Calculated properties

Experiment gives CeTe3 (Ama2) a volume of 31.13 Å³/atom (diffraction). When CeTe$_3$ (Cmcm) is calculated with r2SCAN+D3, the volume is 31.4 Å³/atom.
As measured, Th3Si2 (P4/mbm) has a formation enthalpy of -284.9 kJ/mol (tetragonal, 298 K). We ran vdW-DF3-opt2 on Th$_3$Si$_2$ (P4/mbm) and found that its formation energy is -0.67 eV/atom.
We ran PBE0 on orthorhombic PdS$_2$ (Pbca) and found that its computed least direct gap is 3.10 eV.
Measurements on ZrB12 (Fm-3m) find a C11 of 443 GPa (low-temperature measurement) and a C12 of 129 GPa (low-temperature measurement). When ZrB$_{12}$ (Fm$\bar{3}$m) is calculated with BEEF-vdW, the isotropic shear modulus is 207 GPa, the isotropic Young's modulus is 480 GPa, the isotropic Poisson's ratio is 0.157, the elastic constant C11 is 436 GPa, the elastic constant C12 is 132 GPa and the elastic constant C13 is 132 GPa.
As measured, Cu2ZnGeS4 (I-4) has a band gap of 2.07 eV (300 K, optical transmission). We ran HSE06 hybrid DFT on kesterite CZGS (r²SCAN-relaxed geometry) and found that its computed band gap is 1.91 eV.
In the lab, LaOs2 (P63/mmc) shows a = 5.419, c = 9.083 Å (MgZn2 type (C14)). When hexagonal Laves phase LaOs$_2$ is calculated with HSE06+D3, the lattice constant a is 5.237 Å and the lattice constant c is 9.211 Å.
When LaPt (Cmcm) is calculated with MACE-MPA-0 (a learned potential that was trained on PBE), at its own relaxed structure and not DFT's, the volume is 25.6 Å³/atom.
Measurements on HoRh (Pm-3m) find a volume of 19.44 Å³/atom (diffraction). We ran r2SCANh on HoRh (Pm-3m) and found that its volume is 19.2 Å³/atom.